Within r2SCAN, GdFeNi4 intermetallic (No. 65) is found to have a shear modulus of elasticity of 73 GPa and a Young's modulus of elasticity of 188 GPa.

Nd2S3 (Pnma) was studied in HSE06 (remark: without spin-orbit coupling), where its p-type Fermi surface complexity factor calculated with the HSE06 hybrid functional equals 4.1, its HSE06 hole effective mass along the lightest direction equals 0.62 m₀, its mh* in the heaviest direction (HSE06) equals 1.23 m₀, its smallest HSE06 direct gap between the top two valence bands near the band edge equals 0.00 eV, its assured Nv*K* for holes (HSE06) equals 3.0 and its assured valence-band density of states effective mass at the HSE06 level equals 1.43 m₀.

a (0001)-oriented Zr8C4O3 surface (No. 166) was studied in LDA, where its γ_surf equals 1.85 J m-2.

Within r2SCAN, the (10-10) surface of Zn35CrO36 (P3m1) is found to have a γ_surf of 1.07 J m-2.

the lead terbium telluride PbTb2Te4 (No. 62) was studied in r2SCAN+rVV10, where its volume per atom equals 34.1 Å3/atom.

Within r2SCAN, a Ni interstitial defect (Ni_i) in titanium tantalum silicide TiTaSi (No. 70) is found to have a binding energy of an extra nickel atom to the host lattice of -2.08 eV, an excess volume of the cell with one added Ni atom over the pristine cell of 11.8 Å³ and a ΔM_tot of the cell on adding one Ni atom of 0.00 Bohr magnetons.

Within r2SCANh, the barium copper telluride BaCuTe2 (No. 129) is found to have a calculated E_gap of 0.00 eV.

Within r2SCAN+U, with HSE06's ε∞, Co3Ga4(PO4)6 (No. 2) is found to have an ω_max(Γ) with LO–TO splitting of 1272 cm^-1.

BaZnIn intermetallic (No. 12) was studied in r2SCAN, where its shear modulus of elasticity equals 13 GPa and its Young's modulus of elasticity equals 32 GPa.

Y16BiMo15O48 (P-1) was studied in r2SCAN+U, where its maximum magnetic moment on an individual atom equals 1.70 Bohr magnetons, its Js equals 0.03 T and its FM stabilisation energy against the most favourable competing order equals -55 meV per magnetic atom.

a (10-12)-oriented VCrGeC surface (No. 164) (without spin polarization) was studied in PBEsol, where its work function equals 3.98 eV.

The (111) face of Ta2MoBe2 intermetallic (No. 127) was studied in r2SCAN, where its γ_surf equals 3.15 J m-2.

Within r2SCAN, the sodium zinc tin sulfide Na2ZnSnS4 (No. 7) is found to have a ρ of 2.97 g cm⁻³, a signed distance to the hull of all other phases (positive above) of 33 meV/atom and a cohesive energy of 3.33 eV atom⁻¹.

Within HISS, Ba6La2In4O15 (Cc) is found to have a calculated HISS band gap of 4.73 eV and an offset of the lowest direct gap above the band gap calculated with HISS of 0.03 eV.

Within r2SCAN+rVV10, the (0001) face of BaCu2Ga intermetallic (No. 166) is found to have a work function of 2.11 eV.

LiGdO2 (Pnma) was studied in PBEsol ΔSCF, scaled to measurement, where its estimated lowest 4f→5d absorption energy of Ce³⁺ equals 2.89 eV.

Within r2SCAN, the (2-11) surface of CuNi3O6 (P-1) is found to have a VBM depth below vacuum of 6.30 eV.

Within r2SCAN, the hafnium lead germanide Hf15PbGe16 (No. 8) is found to have a bulk modulus B of 127 GPa.

Within r2SCAN+U, the lithium titanium vanadium oxide LiTi4VO8 (No. 12) is found to have a shear modulus of elasticity of 62 GPa and a Young's modulus of elasticity of 155 GPa.

Within r2SCAN+rVV10, a (210)-oriented rock salt indium(III) arsenide surface is found to have a work function of 4.63 eV. In experiments on InAs (F-43m), the work function is 5.07 eV.

ZrSiS (P4/nmm) was studied in r2SCAN, quasi-harmonic to first order, where its thermal expansion coefficient along the c axis at 300 K calculated with r2SCAN equals 10.1 ×10⁻⁶ K⁻¹.

PaFeSb2 (P4/nmm) was studied in r2SCAN+rVV10, where its equilibrium crystal shape (ECS) elongation equals 1, its flatness of the equilibrium crystal habit equals 1.098, its relative area of the most exposed facet family in the Wulff construction equals 37 %, its mean surface energy of the equilibrium morphology equals 1.15 J m-2, its formation energy of a 5-nanometer particle equals -0.218 eV atom⁻¹ and its Wadell sphericity of the Wulff polyhedron equals 0.96.

Within r2SCAN, the (102) face of copper beryllium sulfide CuBe3S4 (No. 121) (remark: on (102), with the saddle 0.38 eV below the gas) is found to have an Ea(H2O(g) dissociative adsorption, r2SCAN) of 0.00 eV.

Within r2SCAN, a S interstitial defect (S_i) in H-type lanthanum disilicate (No. 2) is found to have a binding energy of an extra sulfur atom to the host lattice of -2.11 eV, an excess volume of the cell with one added S atom over the pristine cell of 24.7 Å³ and a ΔM_tot of the cell on adding one S atom of 0.00 Bohr magnetons.